Calculated properties

TPSS run on BiSbSTe₂, nanosheet, in-plane ε_xx = ε_yy = -1% finished: ionization potential = 5.2 eV
revPBE run on AlScO₃ [Pm3̄m] finished: bulk modulus = 191 GPa [measured: AlScO3 (GdFeO3-type perovskite, Pnma): bulk modulus 218 GPa (isothermal, from high-pressure compression)]
SevenNet-l3i5 (machine-learned potential) run on Fe₃Sb [Pm3̄m] finished: shear modulus (Hill average) = 37.21 GPa, Young's modulus (Hill average) = 102.1 GPa, elastic constant C11 = 186.8 GPa, elastic constant C12 = 106.7 GPa, elastic constant C44 = 35.43 GPa, Poisson's ratio (Hill average) = 0.372
r2SCAN run on Sc₂PBr [Fmmm], at 3 gigapascals finished: volume = 20 Å³/atom
PBEsol run on tetragonal SrTiO₃ [I4/mcm], +4.5% shear, axes [110] and [001] finished: mean distance to the nearest neighbour = 2.083 Å, shortest distance from Sr to its first shell of neighbours = 2.602 Å, longest distance from Sr to its first shell of neighbours = 3.033 Å
PET-OMat-S+D3(BJ) (machine-learned potential) run on Hf₂SnSiO₈ [P1̄], under biaxial strain of +0.5% in the (010) plane finished: volume = 11 Å³/atom
PBEsol run on ScCuOTe [Pmm2] finished: bulk modulus = 81 GPa
vdW-DF-C09 run on GeSiO4 [Cmmm], +1.5% uniaxial strain along [100], other dimensions held finished: calculated band gap = 2.3 eV
PBE run on CoPd₃Si₄ [Pm] finished: mean distance from the Pd site to its 10 nearest neighbours = 2.658 Å
WC run on B2 MnAu, under biaxial strain of -1.5% in the (111) plane finished: magnetic moment = 0.0 μB/atom
PBEsol run on Mg₃Se₂S [Cmc2₁], under biaxial strain of +1% in the (010) plane finished: calculated smallest direct gap = 2.729 eV
r2SCAN run on ordered Si₀.₅Ge₀.₁₂₅Sn₀.₃₇₅ [Cm] finished: lattice constant a = 8.339 Å, lattice constant b = 8.275 Å, lattice constant c = 5.918 Å, density = 4.400 g/cm³, mean distance to the nearest neighbour = 2.486 Å, β of the conventional cell = 90.16 °
optB88-vdW run on Y2Ni8GaAl [Cmmm] finished: density of states within about 0.4 eV of the Fermi level = 0.640 states/eV per atom
MS2 run on AuGaTe₂ [P4/mmm], ordered, space group P4/mmm, 50% unlike pairs finished: density of states within about 0.4 eV of the Fermi level = 0.426 states/eV per atom
LDA run on MgSc7 [P-6m2], -2.4% biaxial strain in the (0001) plane finished: lattice constant a = 6.255 Å, lattice constant c = 5.111 Å, density = 3.250 g/cm³, mean distance to the nearest neighbour = 3.101 Å, shortest distance from Mg to its first shell of neighbours = 3.128 Å, longest distance from Mg to its first shell of neighbours = 3.137 Å
AM05 run on HfSnPtSe₆ [P3m1] finished: calculated band gap = 0.0 eV
PET-MAD-S 1.6 (machine-learned potential) run on Zr₂CN [P4/mmm], under biaxial strain of -1.5% in the (100) plane finished: lowest optical phonon at the zone centre (negative if imaginary) = 194.1 cm⁻¹
PBEsol run on C14 Laves phase NbFe₂ [P6₃/mmc] (remark: doubtful) finished: density of states within about 0.4 eV of the Fermi level = 1.301 states/eV per atom, spin polarisation near the Fermi level = 1.35 %, largest spin moment on one atom = 0.967 μB
PBEsol run on tetragonal WO₃ [P4/nmm], +1.5% [001] uniaxial strain finished: mean transverse strain = -0.260 %
GFN1-xTB (tight binding) run on GeSi7 [P-43m], -2.25% biaxial strain in the (001) plane, other dimensions held finished: lowest optical phonon at the zone centre (negative if imaginary) = 84.52 cm⁻¹
LDA run on α-CsCl [Pm-3m] finished: static dielectric constant = 7 [measured: static permittivity 7.2 (table mostly at 300 K)]
PBE run on FeCo₃ [P6̄m2] finished: lattice constant a = 2.503 Å, lattice constant c = 8.168 Å, density = 8.718 g/cm³, mean distance to the nearest neighbour = 2.477 Å
PBE run on shandite Co₃InSnS₂, biaxially strained by +3% in the (112̄0) plane, cell otherwise fixed finished: mean distance to the nearest neighbour = 2.335 Å, shortest distance from Sn to its first shell of neighbours = 2.652 Å, longest distance from Sn to its first shell of neighbours = 2.712 Å
PBE+D3(BJ) run on GaS [R3̄m] finished: volume = 22 Å³/atom [measured: GaS (P63/mmc): volume 21.57 Å³/atom (diffraction)]